Computed values

## α-quartz germanium(IV) oxide (space group P3_121), (0001) surface, 5.7 Å film
LDA results
ionization energy: 8.44 eV

## Hf3S2Se2Te2 (space group C2/m), sheet, 2 layers
rev-vdW-DF2 results
vacuum work function: 5.13 eV

## NiAs-type ferrous telluride, (11-20) surface, 4.0 Å film
MACE-MPA-0 (machine-learned potential) results
surface energy σ: 0.24 J/m2

## Mo3S5Se (space group Cm), two-dimensional crystal, 2 layers
LDA results
remark: doubtful
ionization energy: 5.73 eV

## body-centered cubic vanadium metal, Hf_V defect, 1 in 32
PBE results
density of electronic states g(E) within roughly 0.4 eV on either side of the Fermi level: 1.629 states/eV per atom

## InAl5N6 (indium aluminum nitride) (space group P3m1), Ge_In defect, 1 in 4
HSE06 results
theoretical width of the largest electronic gap close to EF: 2.914 eV
theoretical energy of the lowest unoccupied state relative to the highest occupied state: 0.000 eV

## Si2C3, (001) thin film, about 8 Å thick, with Ge for the outermost Si
PBE results
density of electronic states g(E) within roughly 0.2 eV on either side of the Fermi level: 0.344 states/eV per atom

## Cd2ZnSeTe2 (space group Imm2), (010) surface, 8.8 Å film
PBEsol results
conduction band minimum below the vacuum level: 4.06 eV

## PdNiGeSi, (010) thin film, about 12 Å thick (on the ordered crystal's own axes), with Ta for the outermost Ge
PBE results
density of electronic states g(E) within roughly 0.2 eV on either side of the Fermi level: 0.592 states/eV per atom
spin polarization ratio near the Fermi energy: 28.14 %
maximum local spin moment: 0.568 μ_B

## VW2N3 (vanadium tungsten nitride) (space group Amm2)
PET-OMat-S (machine-learned potential) results
formation energy per atom: -0.59 eV/atom

## SnSi2S6 (space group C2)
PBEsol results
D_calc: 2.958 g cm⁻³
average nearest-neighbor distance: 2.167 angstrom
lattice constant a: 10.80 angstrom
b: 5.567 angstrom
c-axis lattice parameter: 6.865 angstrom
β angle of the conventional unit cell: 92.33 °

## corundum-type diindium trioxide (space group R-3c), (0001) surface, 7.3 Å film
HSE06@PBE results
conduction band minimum below the vacuum level: 4.67 eV
observed: In2O3 (Ia-3): electron affinity = 4.5 eV

## 3R-molybdenum(IV) telluride, two-dimensional crystal, 2 layers
HSE06@PBE results
theoretical VBM–CBM gap: 1.46 eV
observed: MoTe2 (P63/mmc): optical gap = 1.1 eV (nanostructure, 1 layer, absorption spectrum)

## Cd3ZnS2Se2 (space group P3m1), Mg_Zn defect, 1 in 4
HSE06@PBE results
theoretical width of the largest electronic gap close to EF: 1.631 eV
theoretical energy of the lowest unoccupied state relative to the highest occupied state: 1.631 eV

## zinc silicon nitride (ZnSiN2) (space group R3m)
PET-OMat-S+D3(BJ) (machine-learned potential) results
polycrystalline shear modulus in the Voigt-Reuss-Hill approximation: 93.30 GPa
VRH-averaged elastic modulus E: 237.5 GPa

## LuRuB4 (lutetium ruthenium boride) (space group Pbam), (010) surface, 11.4 Å film
r²SCAN results
surface energy σ: 3.09 J/m2

## Ge3C (space group P-4m2), Ga_Ge defect (site 2 of 4), 8.33% Ga
PBE results
density of electronic states g(E) within roughly 0.4 eV on either side of the Fermi level: 0.124 states/eV per atom

## FeSi-type PtAl
rev-vdW-DF2 results
remark: doubtful
density of electronic states g(E) within roughly 0.4 eV on either side of the Fermi level: 0.177 states/eV per atom

## Al3SbAs2 (space group P3m1), (11-20) surface, 8.3 Å film
r²SCAN results
conduction band minimum below the vacuum level: 4.15 eV

## GeSb2Se2Te2 (space group R3m)
LDA results
average electron effective mass: 0.12 mₑ

## intermetallic Ni2Cu3Au3 (space group P2/m)
PBEsol results
remark: doubtful: it includes the strain energy of another functional's geometry
formation energy per atom: 0.02 eV/atom

## intermetallic PtCu3Al6 (space group P3m1), V_Cu[0] defect (site 2 of 3), 30-atom cell, from the pure elements
LAK results
remark: doubtful: it includes the strain energy of another functional's geometry
E_form: 0.43 eV

## intermetallic CoNiCu (space group P3m1), Li_Cu defect, 11.1% Li
vdW-DF-cx results
density of electronic states g(E) within roughly 0.4 eV on either side of the Fermi level: 1.070 states/eV per atom
spin polarization ratio near the Fermi energy: -61.66 %
net spin magnetisation per cell: 18.7 μ_B
maximum local spin moment: 1.576 μ_B

## In2AlAs3 (space group I-4m2), (100) surface, 10.5 Å film
HSEsol results
theoretical VBM–CBM gap: 1.35 eV

## GaAlNP (space group Pmm2), neutral P vacancy, under -0.5% of biaxial strain in the (001) plane ({001} on the underlying tetragonal axes), 32-atom cell
PBE results
remark: doubtful
density of electronic states g(E) within roughly 0.4 eV on either side of the Fermi level: 0.149 states/eV per atom

## LiLa4CuO8 (lithium lanthanum copper oxide) (space group Cmmm), V_O[0] defect (next to 1 Cu and 1 Li), 28-atom cell
HSEsol results
remark: doubtful
theoretical width of the largest electronic gap close to EF: 1.053 eV

## Ge2SeTe (space group P2_1/m), two-dimensional crystal, 2 layers
HSE06@PBE results
remark: doubtful: the cells may differ in a second way, such as a distortion that only some of them made, so their differences needn't come from the stated change
ionization energy: 4.34 eV

## Rb2ZnNiCl6 (rubidium zinc nickel chloride) (space group P-3m1)
HSE06 results
maximum local spin moment: 1.594 μ_B

## B6N3Sb2P (space group P31m)
PBE results
density of electronic states g(E) within roughly 0.4 eV on either side of the Fermi level: 0.149 states/eV per atom
max. Γ phonon freq. (computed cell): 910.8 cm⁻¹

## TiW2SnS8 (space group C2/m)
PET-MAD-S 1.6 (machine-learned potential) results
polycrystalline shear modulus in the Voigt-Reuss-Hill approximation: 30.17 GPa
VRH-averaged elastic modulus E: 74.08 GPa
max. Γ phonon freq. (computed cell): 392.5 cm⁻¹
ν (Hill average): 0.228
polycrystalline longitudinal sound velocity: 4.008 km/s
transverse elastic wave velocity in the polycrystal: 2.380 km/s

## graphite (carbon) (space group P6_3/mmc), O_i[0] defect, 36-atom cell
rev-vdW-DF2 results
remark: doubtful
net spin magnetisation per cell: 0.111 μ_B
maximum local spin moment: 0.019 μ_B

## Mg2ZnO3 (space group P-3m1), S substituting for O (next to 6 Mg), 1 in 27
PBE results
lattice constant a: 3.064 angstrom
c-axis lattice parameter: 7.462 angstrom
mean dopant–neighbour distance over the 6 closest atoms: 2.327 angstrom
lattice volume change on a per-atom basis: 3.159 %